X1-Lu2SiO5 by HSE06 => computed least direct gap 6.66 eV, computed band gap with spin-orbit coupling 6.34 eV; vs experimental value: Lu2SiO5 (C2/c): optical gap = 6.6 eV (8 K)
Sn4Pt4HfLu3 (P-62m) by r2SCAN => formation energy -1.07 eV/atom
ordered Sn0.5Ge0.5Te (R3m), temperature: 900, bands: hse06, carriers: electrons, doping: 19 by phonons at Γ and the response to a field (r2SCAN+rVV10) => static permittivity, as AMSET was given it 157.9, polar phonon's effective energy 17 meV
Ga6ON5 (R3m) by r2SCAN => density 6.05 g/cm³, energy above competing phases 34 meV/atom, cohesive energy 4.46 eV/atom
Rb2ZnAlAs2Br (P3m1) by r2SCAN => lattice thermal conductivity along a at 300 K by the Boltzmann equation in r2SCAN 2.18 W/(m K), lattice thermal conductivity along b at 300 K by the Boltzmann equation in r2SCAN 2.18 W/(m K), lattice thermal conductivity along c at 300 K by the Boltzmann equation in r2SCAN 0.98 W/(m K), free path beyond which half of the heat is carried at 300 K by the Boltzmann equation in r2SCAN 8.7 nm, mean lattice thermal conductivity with one isotope of each element at 300 K by the Boltzmann equation in r2SCAN 1.80 W/(m K), share of the heat-carrying phonons' scattering that is by four-phonon collisions in r2SCAN at 300 K 14 %
NiNa2O2 (Pnnm), temperature: 300 by Boltzmann equation in PET-MAD, on a structure that the potential relaxed and DFT didn't => mean lattice thermal conductivity at 300 K by the Boltzmann equation in a learned potential 5.86 W/(m K), lattice thermal conductivity in its best direction at 300 K by the Boltzmann equation in a learned potential 12.27 W/(m K), lattice thermal conductivity in its worst direction at 300 K by the Boltzmann equation in a learned potential 2.44 W/(m K), ratio of the best direction's lattice thermal conductivity to the worst's at 300 K by the Boltzmann equation in a learned potential 5.04, mean lattice thermal conductivity with one isotope of each element at 300 K by the Boltzmann equation in a learned potential 5.91 W/(m K), mean width of the phonons, as a share of their frequency, at 300 K by the Boltzmann equation in a learned potential 3.07 %
HfMgN2 (R-3m), temperature: 300, carriers: holes, doping: 19 by phonons at Γ and the response to a field (r2SCAN+rVV10) => static permittivity, as AMSET was given it 41.2, polar phonon's effective energy 78 meV
KZr2Ni2Bi3 (P3m1) by r2SCAN => volume 25.4 Å³/atom